DFT results

* TaRu5Si4 in P4/mmm, at 8 GPa: PBEsol density of states N(E) averaged over approximately EF ± 0.2 eV 0.348 states/eV per atom
* ZnGaNO in Pmc2_1: PBEsol on HSE06 bands with spin–orbit coupling electron mobility averaged over all directions at 300 K 568.2 cm²/(V s)
* RhCuAl6 intermetallic in P4/mmm: MACE-MPA-0 (machine-learned potential) lowest zone-center optical phonon frequency (negative if imaginary) 67.98 cm^-1
* BaC2 (barium carbide) in C2/c: HSE06 mean atomic volume 23.3 Å³/atom
* Cd2SnPbBi4 in I-4: HISS calculated VBM–CBM gap 0.00 eV
* LiAgAl2Se4 (lithium silver aluminum selenide) in I-42m, under +3.6% shear between [110] and [001]: DD-RSH-CAM calculated VBM–CBM gap 3.10 eV
* Zr2CuAs4 (zirconium copper arsenide) in P-4m2, -0.75% (001) biaxial strain: HSE06 density of states N(E) averaged over approximately EF ± 0.2 eV 0.160 states/eV per atom, strain energy 1.276 meV per atom, ⟨σ∥⟩ (tension positive) -1.576 GPa
* Al5Ni intermetallic in P4/mmm: OFR2 density of states N(E) averaged over approximately EF ± 0.2 eV 0.385 states/eV per atom
* ThSi2-type YSi2 in I41/amd, +1% biaxial strain in the (001) plane: PET-OMat-S (machine-learned potential) lowest zone-center optical phonon frequency (negative if imaginary) 97.39 cm^-1
* CdGa2Se2 (cadmium gallium selenide) in R-3m: MS-PBEl (remark: doubtful: it relaxed to a cell whose proportions differ from the given one's by over 8%) mean atomic volume 29.6 Å³/atom
* ScLiO2 (scandium lithium oxide) in R-3m: PET-OMat-S (machine-learned potential) (remark: without LO-TO splitting) highest-frequency Γ mode without LO–TO splitting 793 cm^-1
* AgCuIn2Se4 (silver copper indium selenide) in I-4, under +3% shear between [001] and [100]: r²SCAN mean distance to the closest neighbouring atom 2.500 Å, smallest first-neighbour distance of silver 2.635 Å, longest Ag–neighbour distance in the first coordination sphere 2.651 Å
* ordered AgMgInTe0.5Se2.5 in P1: r²SCAN E_form -0.77 eV per atom
* YBiV2O8 (yttrium bismuth vanadium oxide) in I-4m2: HSE06 E_form -2.57 eV per atom
* CaLa2Se3 (calcium lanthanum selenide) in P-3m1: MS0 mean atomic volume 27.8 Å³/atom
* ordered Sn0.25Ge0.125Si0.625 in P3m1: PBEsol (remark: without LO-TO splitting) highest-frequency Γ mode without LO–TO splitting 449 cm^-1
* ZrPtSi2 (zirconium platinum silicide) in R-3m: PET-OMat-S (machine-learned potential) E_form -0.69 eV per atom
* Co2RuSi2 (cobalt ruthenium silicide) in Fmmm: r²SCAN density of states N(E) averaged over approximately EF ± 0.4 eV 1.093 states/eV per atom, highest Γ-point phonon frequency of the simulation cell 544.4 cm^-1
* ordered TiSi0.5Ge1.5 in P3m1, at the lattice parameters of Sn2SiGe3: optPBE-vdW calculated VBM–CBM gap 0.31 eV
* K2Ti2F4BrCl3 in I4mm: PBEsol density of states N(E) averaged over approximately EF ± 0.4 eV 0.396 states/eV per atom, spin polarisation near the Fermi level 95.97 %, arithmetic mean of the Voigt and Reuss shear moduli 24.49 GPa, modulus of elasticity (Hill average) 63.09 GPa, highest Γ-point phonon frequency of the simulation cell 489.7 cm^-1, maximum site-projected spin moment 0.760 μ_B
* ZrIrSb in F-43m: PBEsol bulk modulus 164 GPa
* ordered Sc0.25In0.5Ga0.25N in P3m1: r²SCAN (remark: without LO-TO splitting) highest-frequency Γ mode without LO–TO splitting 685 cm^-1
* CaVBr5Cl in P1: r²SCAN maximum site-projected spin moment 1.071 μ_B
* 1T-HfSe2 in P-3m1, at 1 GPa: r²SCAN+D3(BJ) lattice constant a 3.732 Å, unit-cell edge length c 6.084 Å, ρ_calc 7.612 g/cm^3, mean distance to the closest neighbouring atom 2.660 Å, Se-site bond length averaged over the 3 nearest neighbours 2.660 Å [lab value: HfSe2 (C6, P-3m1) at ambient pressure: a = 3.733, c = 6.146 Å; HfSe2 (P-3m1) at ambient pressure: density 7.46 g/cm³]
* Cs2HgIBr3 in Immm: PET-MAD-S 1.6 (machine-learned potential) mean atomic volume 43.3 Å³/atom
* Ga4NAs3 in Pmm2, on the lattice of Ga4NP3: HSE06 lowest zone-center optical phonon frequency (negative if imaginary) 60.21 cm^-1
* calcite (CaCO3), +2.25% (10-10) biaxial strain: PBEsol lowest zone-center optical phonon frequency (negative if imaginary) 101.5 cm^-1, isotropic average of the lattice thermal conductivity tensor at 300 K 3.072 W m-1 K-1, in-plane (⊥ c) lattice thermal conductivity at 300 K 3.108 W m-1 K-1, c-axis κ_lat at 300 K 3.002 W m-1 K-1, average lattice thermal conductivity of the isotopically pure crystal at 300 K 3.088 W m-1 K-1 [lab value: unstrained CaCO3 (R-3c): thermal conductivity 0.046 W/(cm K) (single crystal, in the basal plane, at 273 or 293 K), thermal conductivity 3.7 W/(m K) (along c, 295 K, laser-flash diffusivity times literature heat capacity and density); unstrained CaCO3 (calcite, R-3c): thermal conductivity 3.6 W/(m K)]
* VPd2Au intermetallic in P4/mmm, uniaxially strained by +1.5% along [100], zero transverse strain: SevenNet-0 (machine-learned potential) (remark: without LO-TO splitting) highest-frequency Γ mode without LO–TO splitting 220 cm^-1
* cubic Laves phase HfV2: HSE06 density of states N(E) averaged over approximately EF ± 0.2 eV 1.892 states/eV per atom
* Lu4Te3SeS3 in C2: PET-OMAD-S+D3(BJ) (machine-learned potential) lowest zone-center optical phonon frequency (negative if imaginary) -35.02 cm^-1
* Ti6SeO5 in P-62m, +2% (10-10) biaxial strain: PBEsol strain energy 11.29 meV per atom, ⟨σ∥⟩ (tension positive) 8.320 GPa
* Cd2SSe in I41/amd, +1.5% biaxial strain in the (001) plane: TM mean atomic volume 21.7 Å³/atom